DFT results

Sc3InAl2N6 in P3m1, under 2 GPa pressure by PBEsol => average volume per atom 10.4 Å³/atom
Ag7Cd in Cmmm by PBEsol => average volume per atom 17.0 Å³/atom
IrCo3Si8 in R-3m, under 4 GPa pressure by LDA => average volume per atom 12.7 Å³/atom
α-quartz silicon dioxide, +1% [11-20] uniaxial strain by Vashishta (force field) => average volume per atom 12.7 Å³/atom [expt.: unstrained SiO2 (P3121): volume = 12.56 Å³/atom (diffraction)]